Computed values

lacunar spinel GaS8V4 (space group F-43m, #216) was studied in DFT (PBEsol), where its volume per atom equals 17 A^3/atom. Experimentally, GaS8V4 (F-43m) has a volume of 17.34 Å³/atom (diffraction). Within r2SCAN meta-GGA, ordered Sn0.25Ge0.375Si0.375 (space group P3m1, #156) is found to have a formation energy of 0.1 eV atom⁻¹.